When F$_{2}$HInO (Cc, monoclinic) is calculated with r²SCAN+rVV10, the total magnetic moment per atom is 0.00 Bohr magnetons per atom. When Ag$_{3}$F$_{8}$ (P$\bar{1}$, triclinic) is calculated with DFT-r2SCAN, the average volume per atom is 15.3 Å^3/atom. Experiment gives Ag3F8 (P21/c) a volume of 13.71 Å³/atom (diffraction). When C$_{3}$Cr$_{2}$Gd$_{2}$ (C2/m, monoclinic) is calculated with DFT-r2SCAN, the bulk modulus K is 147 GPa. When GaO$_{4}$V (Cmcm, orthorhombic) is calculated with DFT-HSE06, the theoretical direct band gap is 4.84 eV. When Zn3MoN4 (I-42m) is calculated with r²SCAN+rVV10, the theoretical E$_{gap}$ is 1.93 eV. When AlCGd (Cmcm, orthorhombic) is calculated with DFT-r2SCAN, the highest magnetic moment on any atom is 6.93 μ_B, the net magnetization is 1.63 T, the absolute value of the spin polarization at E$_{F}$ is 27 % and the energy of the lowest non-ferromagnetic order relative to the ferromagnetic state is 8 meV per magnetic atom. We ran DFT-HSE06 on Mg$_{4}$Se$_{3}$ (P$\bar{4}$3m, cubic) and found that its theoretical direct band gap is 1.03 eV. When F$_{6}$KTc (R$\bar{3}$, rhombohedral) (kelvin: 600) is calculated with PBEsol+DMFT on the frontier bands at 600 K, paramagnetic, the E$_{g}$ from paramagnetic frontier-band DMFT is 5.6 eV, the persistent local magnetic moment along one axis in the paramagnetic state (frontier-band DMFT) is 2 μ_B and the instantaneous local magnetic moment along one axis from DMFT on the frontier bands is 2 μ_B. We ran r²SCAN+D4 on ClI$_{5}$Nb$_{2}$ (Pmmn, orthorhombic) (spin polarization neglected) and found that its heat of formation is -0.73 eV/atom. When AsCsMn$_{4}$N$_{2}$ (P4/mmm, tetragonal) is calculated with DFT-r2SCAN, the highest magnetic moment on any atom is 3.29 μ_B, the net magnetization is 0.00 T and the absolute value of the spin polarization at E$_{F}$ is 0.0 %. We ran DFT-r2SCAN on LaMnNi$_{3}$Pd (P6$_{3}$/mmc, hexagonal) and found that its crystallographic density D$_{x}$ is 8.38 g cm⁻³, its decomposition energy (negative if stable) is 136 meV atom⁻¹, its cohesive energy (E$_{coh}$) is 4.49 eV/atom and its DOS at the Fermi level is 0.62 per eV per atom. We ran PBEsol+DMFT at 600 K with a fixed double counting on Cr3PtN (P-4m2) (double counting: fixed, kelvin: 600) and found that its DMFT magnetic-ion character of the band-edge states (lesser of the two edge values, 0 if there is no gap or a broad band defines it) is 0.0 %. We ran DFT-HSE06 on 2H-Te$_{2}$W and found that its theoretical direct band gap is 1.36 eV. When CdMgScY (F$\bar{4}$3m, cubic) is calculated with DFT-r2SCAN, the total magnetic moment per atom is 0.07 Bohr magnetons per atom. We ran r²SCAN+rVV10 on Na₂CoCl₄ (Pnma) and found that its crystallographic density D$_{x}$ is 2.42 g cm⁻³, its decomposition energy (negative if stable) is 20 meV atom⁻¹ and its cohesive energy (E$_{coh}$) is 3.45 eV/atom. When AgNa$_{2}$Sb (F$\bar{4}$3m, cubic) is calculated with DFT-r2SCAN, the crystallographic density D$_{x}$ is 5.17 g cm⁻³, the decomposition energy (negative if stable) is 66 meV atom⁻¹ and the cohesive energy (E$_{coh}$) is 2.28 eV/atom.